Calculated properties

r2SCAN+rVV10 predicts that Ag$_2$Pd$_5$Mg (I4/mmm) has a V/N of 15.4 Å³ per atom. LDA predicts that Mn$_3$B$_7$O$_{13}$Br (F$\bar{4}$3c) (moments aligned in the same direction) has a V/N of 9.2 Å³ per atom. When Mn3B7O13Br (Pca21) is measured, the volume is 9.70 Å³/atom (diffraction). PBEsol predicts that Au$_2$Cu$_3$Pd$_3$ (Cmmm) ((001) plane strained biaxially by +1%) has a V/N of 14.1 Å³ per atom. PBEsol predicts that Ga6P2NSb3 (P3m1) has a V/N of 22.6 Å³ per atom. PBEsol predicts that PdPtNiSi$_3$ (P4mm) (pressurized to 20 GPa) has a V/N of 12.0 Å³ per atom. r²SCAN gives HfAg$_3$NaTe$_4$ (P$\bar{4}$3m) a V/N of 32.5 Å³ per atom. HISS gives SrAuP (I-4m2) a V/N of 23.2 Å³ per atom. PBEsol gives BaO$_6$ (C2/c) a V/N of 14.9 Å³ per atom. r²SCAN predicts that CoN (Fm$\bar{3}$m) has a V/N of 7.9 Å³ per atom. r²SCAN gives Sb$_2$S$_3$ (P2$_1$/m) a V/N of 28.5 Å³ per atom. Experimentally, Sb2S3 (Pnma) has a volume of 24.25 Å³/atom (173 K, diffraction). PBEsol gives FeRh3Al2 (P4/mmm) a V/N of 13.1 Å³ per atom. revTPSS gives Ba2TiTaO6 (Fm-3m) (at 4.5 GPa) a V/N of 13.0 Å³ per atom. r²SCAN predicts that rhombohedral CuScO$_2$ has a V/N of 12.8 Å³ per atom. In experiments on it, the volume is 12.75 Å³/atom (diffraction). SCAN+rVV10 predicts that gamma AlTi (+1% strain applied along the [001] axis) has a V/N of 16.0 Å³ per atom. PBEsol predicts that Cs4Mg2Cd2Sb3As (Fmm2) (at 1.5 GPa) has a V/N of 32.0 Å³ per atom. PET-OMat-S+D3(BJ) (machine-learned potential) gives C$_3$H$_6$N$_8$ (P$\bar{1}$) ((001) plane strained biaxially by +2%) a V/N of 9.0 Å³ per atom. As measured, unstrained C3H6N8 (P-1) has a volume of 8.57 Å³/atom (150 K, diffraction). HSE06 predicts that CV2 (P-3m1) (-2% biaxial strain in the (11-20) plane) has a V/N of 10.2 Å³ per atom. Experiment gives unstrained CV2 (Pbcn) a volume of 10.99 Å³/atom (diffraction). r²SCAN predicts that sigma-AlTa$_2$ ((001) plane strained biaxially by +1.2%) has a V/N of 17.3 Å³ per atom. PBEsol predicts that Fe3Al (I4/mmm) (spins ferromagnetic) has a V/N of 11.3 Å³ per atom. r²SCAN gives ZnInAgGeTe$_4$ (I$\bar{4}$) a V/N of 33.6 Å³ per atom. MS2 gives InScBr$_6$ (Fm$\bar{3}$m) a V/N of 37.5 Å³ per atom. AM05 gives ordered Zn$_{0.8}$Hg$_{0.2}$O (C2/m) a V/N of 10.6 Å³ per atom. r²SCAN predicts that CoCu11 (C2/m) (+4.5% biaxial strain in the (010) plane) has a V/N of 12.1 Å³ per atom. SCAN+rVV10 gives AlIn$_5$P$_3$Sb$_3$ (P3m1) a V/N of 28.7 Å³ per atom.